PET-OMat-S (machine-learned potential) gives HgSc2Se4 (space group P-42m) a formation energy from the elements of -1.06 eV atom⁻¹.
PBEsol predicts that ordered GaP0.2As0.4Sb0.4 (space group R3m) has a formation energy from the elements of -0.20 eV atom⁻¹.
rVV10 predicts that Ge3Ga3Sb3Se2S (space group P31m) has a formation energy from the elements of -0.24 eV atom⁻¹.
SevenNet-0 (machine-learned potential) predicts that ScIn2AlN4 (space group Pmm2) has a formation energy from the elements of -0.57 eV atom⁻¹.
PET-MAD-S 1.6 (machine-learned potential) predicts that YAu2Si2 (space group I4/mmm) has a V/N of 18.4 Å3/atom.
GLLB-SC gives ordered Ga0.75Al0.25N (space group P-43m) (-0.8% [001] uniaxial strain) a computed E_gap of 3.78 eV. Experimentally, Ga0.75Al0.25N (alloy, P63mc) has a band gap of 3.95 eV (film, 106 nm, 300 K, spectroscopic ellipsometry).
r2SCAN+D3(BJ)-ATM+SOC gives CuAuZnGeTe4 (space group I-4) an electronic density of states near the Fermi level (within about 0.2 eV) of 0.066 states/eV per atom.
PBEsol predicts that La4N2S3 (space group C2/c) has a V/N of 22.8 Å3/atom.
r2SCAN+D3(BJ)-ATM gives SrGeTeO6 (space group P312) a static relative permittivity of 8.9.
LDA gives Si3Ge2Sn (space group I-4m2) (+2.4% [001] uniaxial strain) a V/N of 22.7 Å3/atom.
WC predicts that CoPdPt2N (space group P4/mmm) (in the CoPdNi2N lattice) has an electronic density of states near the Fermi level (within about 0.2 eV) of 1.106 states/eV per atom, an electron spin polarization in an energy window around E_F of -43.24 % and a highest spin moment of any atom of 1.353 μ_B.
r²SCAN predicts that InGa2P3 (space group I-4m2) ((001) biaxial strain, ε = -3%) has a perpendicular strain ε_⊥ along the (001) normal of 2.673 %.
PBEsol predicts that Ta2S5 (space group C2/c) has a formation energy from the elements of -0.80 eV atom⁻¹.
r²SCAN predicts that Zn2Pt5Cu (space group I4/mmm) has a ρ(300 K) of 11.2 μΩ cm.
r²SCAN predicts that Li2CuSn (space group F-43m) (remark: without LO-TO splitting) has a highest-frequency Γ mode without LO–TO splitting of 382 cm^-1.
HSE06 gives Mg5O2Te3 (space group I-4m2) a computed minimum direct band gap of 2.257 eV, an orientationally averaged effective hole mass (harmonic average) of 0.518 m0, a Voigt–Reuss–Hill shear modulus of 14.60 GPa, an isotropic Young's modulus in the Voigt–Reuss–Hill (VRH) scheme of 40.48 GPa, a C11 of 96.40 GPa and a C12 of 46.55 GPa.
PET-OMAD-S (machine-learned potential) gives ordered Al0.6Ga0.4Sb0.4As0.6 (space group Cm) ((001) biaxial strain, ε = +0.5%) an energy relative to the unstrained structure of 0.430 meV atom⁻¹ and an average in-plane stress (tensile positive) of 0.532 GPa.
evGW0@r2SCAN predicts that BaCu2HfS4 (space group I222) has a computed minimum direct band gap of 2.721 eV.
HSE06 predicts that Sr2BiTaO6 (space group Fm-3m) has a computed minimum direct band gap of 3.319 eV.
r²SCAN gives Li2NaNbSe4 (space group I-42m) (remark: doubtful: it relaxed to a cell whose proportions differ from the given one's by over 8%) a lowest zone-centre optic mode frequency (negative when imaginary) of 37.58 cm^-1.
rVV10 predicts that PtSeBr2 (space group P2_1/m) has a m_e* of 0.44 m0.
HSE06 predicts that Ta3Au2 (space group I4/mmm) has a computed E_gap of 0.00 eV.
r2SCAN+D3(BJ) predicts that ordered BeTe0.75S0.25 (space group Pm) has a V/N of 21.7 Å3/atom.
SOGGA11 predicts that Cu2SnGeP4 (space group I-4) has a computed E_gap of 0.00 eV.
r²SCAN predicts that Ga4As3N (space group P-43m) has a V/N of 19.4 Å3/atom.
PBEsol+DMFT gives W2MoSi6 (space group Fmmm) a largest paramagnetic-state d-shell local moment at long times of 0.000 μ_B, a maximum short-time (τ = 0) d-shell moment of 1.660 μ_B and a ratio of the quasiparticle effective mass to the band mass of 1.020.
r2SCAN50 gives Na2ZnGeSe4 (space group Pc) a computed E_gap of 5.05 eV.
PET-MAD-S 1.6+D3(BJ) (machine-learned potential) predicts that RbRhSe2 (space group R3m) has a C44 of 31.96 GPa, a ν_VRH of 0.276, a longitudinal acoustic velocity (polycrystalline average) of 4.098 km/s, a transverse sound velocity v_t of the polycrystalline aggregate of 2.279 km/s and a Θ_D (elastic) of 263.3 K.
HISS gives Ni3Zn3Ge (space group R-3m) a V/N of 13.0 Å3/atom.
PET-OMAD-S (machine-learned potential) predicts that L12 PdCu3 has a formation energy from the elements of -0.10 eV atom⁻¹.
HSE06 gives Au5Cu (space group P4/mmm) a formation energy from the elements of -0.04 eV atom⁻¹.
PBEsol gives VPd2Ni (space group P4/mmm) a C13 of 168.3 GPa, a C33 of 306.4 GPa, a C44 of 122.6 GPa, a ν_VRH of 0.316, a longitudinal acoustic velocity (polycrystalline average) of 5.734 km/s and a transverse sound velocity v_t of the polycrystalline aggregate of 2.974 km/s.